K2LaYO4 (No. 12) / r²SCAN, of the electrons alone, at long wavelengths / refraction index: 1.848 / birefringence magnitude: 0.169
SrNiP (No. 194), element: Ni / r²SCAN, with a core hole / average Ni 2p3/2 core-electron binding energy (CEBE) in the core-hole approach: 852.05 eV / span of 2p3/2 XPS binding energies over all nickel sites: 0.00 eV
PtGaSi (No. 216), element: Pt / r²SCAN, with a core hole / average Pt 4f7/2 core-electron binding energy (CEBE) in the core-hole approach: 72.62 eV / span of 4f7/2 XPS binding energies over all platinum sites: 0.00 eV
Sr(N3)2 (I4/mcm) / HSE06 / computed VBM–CBM gap: 4.16 eV
AgNbMoO6 (No. 46) / r2SCAN / theoretical density: 4.56 g/cm³ / signed distance to the hull of all other phases (positive above): 69 meV/atom / E_coh per atom: 5.59 eV per atom
LiYCu2O4 (No. 123) / r2SCAN / net magnetic moment μ: 0.00 μB per atom
Ba4Hf3PoO12 (No. 148) / a calculation of effective masses (r²SCAN on HSE06's structure, without spin-orbit coupling) / lowest hole effective mass in any crystal direction: 1.43 m_0 / hole effective mass in the heaviest direction: 1.69 m_0 / splitting between the top two valence bands at the VBM: 1.15 eV / minimum energy separation to the next conduction band for states near the CBM: 0.00 eV / minimum energy spacing between the highest and second-highest valence bands near the band edge: 1.01 eV / energy of the lowest opposite-spin conduction state above the conduction band minimum: 0.00 eV
TlBa2BiS4 (Cm) / an optimally tuned hybrid with spin-orbit coupling / computed VBM–CBM gap: 1.46 eV
Bi2CdHfO6 (No. 146) / r2SCAN / ΔEf: -1.99 eV per atom
Na4InO2F3 (No. 166), temperature: 300 / Boltzmann equation in PET-MAD (on a structure that the potential relaxed and DFT didn't) / MLIP-BTE ⟨κ_lat⟩ at room temperature: 7.70 W m⁻¹ K⁻¹ / directionally averaged lattice thermal conductivity κL of the isotopically pure crystal at room temperature from the phonon BTE with an ML potential: 7.70 W m⁻¹ K⁻¹ / phonon ⟨Γ/ω⟩ at room temperature (MLIP, BTE): 2.3 % / κ-weighted median phonon MFP (MLIP, BTE, 300 K): 13.1 nm
Cs2CuHCl6 (No. 12) / r²SCAN+rVV10 / net magnetic moment μ: 0.00 μB per atom
CsTaNbTe4 (No. 25) / r²SCAN, from the optical spectrum / intraband plasma frequency: 1.55 eV
Ce2OsIr2Pd (No. 12) / PBE / ΔEf: -0.56 eV per atom
K2SeBr6 (No. 225) / r2SCAN / computed EP at the smallest direct gap: 2.22 eV
Pd2PtH2 (No. 160) / PBEsol / net magnetic moment μ: 0.00 μB per atom
Hg3Cd (No. 194) / r²SCAN+rVV10 / volume: 23.1 Å3/atom
CuSe2Cl (No. 14) / r²SCAN+D4 / DOS effective mass of electrons mde: 1.02 m_0 / minimum energy separation to the next conduction band for states near the CBM: 0.20 eV / m*e along the lightest axis: 0.68 m_0 / m*e along the heaviest axis: 2.15 m_0 / energy of the next band above the CBM at the same k-point, relative to the CBM: 0.46 eV / valence-band DOS effective mass: 3.36 m_0
LiLaGeSe4 (Ama2) / r²SCAN+rVV10 / computed VBM–CBM gap: 1.56 eV
Sn3Se2S4 (No. 12) / r²SCAN+rVV10 / computed VBM–CBM gap: 1.41 eV
GdMo2Al4 (No. 139) / r2SCAN / net magnetic moment μ: 1.01 μB per atom
NaSrHg2 (No. 123) / r²SCAN, for the best-conducting or the mean polarisation / energy of the first plasmon for the polarisation of highest conductivity or averaged over polarisations: 6.73 eV
YbGa2 (No. 191) / r2SCAN / volume: 20.4 Å3/atom [measured: YbGa2 (P63/mmc): volume = 20.60 Å³/atom (293 K, diffraction)]
Li4Ti11B6O12 (No. 12) / r2SCAN / ΔEf: -2.35 eV per atom
TaTcFeRu (No. 216) / r2SCAN / maximum atomic magnetic moment μ_max: 3.30 μ_B / net magnetization: 0.82 T / magnitude of the spin polarization at the Fermi level: 84 % / energy change from FM to the most stable non-FM ordering: 7.5 meV per magnetic atom
Ti2HgC (No. 194) / isotropic Eliashberg theory in PBEsol / isotropic Eliashberg Tc: 0.0 K
Sc4Ru7Ge6 (Im-3m) / PBEsol, at 300 K with vibrations / PBEsol volume at room temperature including vibrational effects: 15.54 Å3/atom
orthorhombic Sr2Si (No. 62) / r²SCAN+rVV10 / lowest optical phonon frequency at Γ: 63 cm-1 / ω_max(Γ) with LO–TO splitting: 257 cm-1 / mean wavenumber of the polar vibrational modes: 126 cm-1
Na3Y(BO3)2 (P21/c) / r2SCAN / theoretical density: 3.15 g/cm³ / signed distance to the hull of all other phases (positive above): -17 meV/atom / E_coh per atom: 5.76 eV per atom
MgGa2Te4 (No. 82) / HSE06 / computed VBM–CBM gap: 2.25 eV
BaTeO3 (R3c) / HSE06 / net magnetic moment μ: 0.00 μB per atom
DyMoO4 (No. 88) / r2SCAN (remark: 4f moments left out; the magnetic order is undecided) / net magnetic moment μ: 0.17 μB per atom
Mg3Cu2Sn3 (Imm2) / r2SCAN / flat-surface absorptance averaged over the solar spectrum: 31 % / −ε′/ε″ (633 nm): 1.24 / reflectance R at λ = 633 nm: 65 % / T_vis (daylight, 10 nm thick film): 55 % / absolute reflectance anisotropy between polarizations at 633 nm: 8 points / redness minus yellowness (a* − b*): 42